PBEsol gives orthorhombic Bi2TiAlO6 in Amm2, No. 38 a mean density of states in a window of roughly ±0.2 eV centred on EF of 0.365 states/eV per atom, a spin polarisation in the vicinity of the Fermi level of 41.13 % and a largest local magnetic moment (spin contribution) of 0.375 μ_B.
LDA predicts that inverse perovskite LiBaH3 has a Voigt–Reuss–Hill shear modulus of 45.70 GPa, an E_VRH of 102.7 GPa, a C11 of 101.5 GPa, a C12 of 17.44 GPa and a C44 of 48.32 GPa.
As measured, unstrained Sr2VO4 (I4/mmm) has a volume of 13.22 Å³/atom (diffraction). PET-OMat-S (machine-learned potential) predicts that alpha-Sr2VO4 (-0.75% biaxial strain in the (110) plane) has a cell volume per atom of 13.7 Å³ per atom.
r²SCAN predicts that NbP in P63/mmc (started as NiAs type) has a mean density of states in a window of roughly ±0.2 eV centred on EF of 0.383 states/eV per atom.
PBE0@PBE predicts that cubic BaSeO4 in F-43m, No. 216 (on the lattice of BaSO4) has a calculated minimum direct band gap of 6.310 eV.
HSE06 gives a sheet of PbO an EA of 1.77 eV.
PBE predicts that monoclinic KNaTiO3 in C2/c, No. 15 (+3% uniaxial strain along [010], other dimensions held) (remark: doubtful) has an effective mass of electrons of 3.62 m_e.
PET-OMat-S (machine-learned potential) gives tetragonal Mn6CuAlC2 in P4/mmm, No. 123 a cell volume per atom of 11.1 Å³ per atom.
PET-OMAD-S (machine-learned potential) predicts that hexagonal VB2 has a frequency of the lowest Γ-point optical mode (negative values denote imaginary frequencies) of 459.8 cm⁻¹.
When SrHfO3 (Pnma) is measured, the band gap is 6.1 eV (film, spectroscopic ellipsometry). PBEsol predicts that SrHfO3 in Imma has a calculated minimum direct band gap of 4.107 eV.
LDA gives TaW2Mo in Pmmm a cell volume per atom of 15.6 Å³ per atom.
Experimentally, Au (Fm-3m) at ambient pressure has a volume of 16.88 Å³/atom (293 K, diffraction). EAM (force field) predicts that Au (at 4 GPa) has a cell volume per atom of 16.6 Å³ per atom.
PET-OMat-S (machine-learned potential) gives tetragonal AlTaO4 in I41md, No. 109 (+3% biaxial strain in the (001) plane) a strain energy of 20.24 meV/atom and a half-trace of the in-plane stress tensor (compression negative) of 9.727 GPa.
PW91 gives rhombohedral Nb2Mo4Co7 in R3m, No. 160 a mean density of states in a window of roughly ±0.4 eV centred on EF of 1.205 states/eV per atom, a spin polarisation in the vicinity of the Fermi level of -4.11 % and a largest local magnetic moment (spin contribution) of 0.896 μ_B.
PBEsol gives B20 CoSi in P213, No. 198 (+2.4% biaxial strain in the (001) plane) a cell volume per atom of 10.9 Å³ per atom.
Measurements on unstrained TiO2 (anatase, I41/amd) find a hole mass of 0.8 m_e (298 K). LAK gives monoclinic TiO2 in C2/m, No. 12 (on the lattice of ZrO2) (remark: doubtful: a control may not isolate what it is meant to, or may not be quite as described) a hole conductivity effective mass (directional harmonic mean) of 2.185 m_e.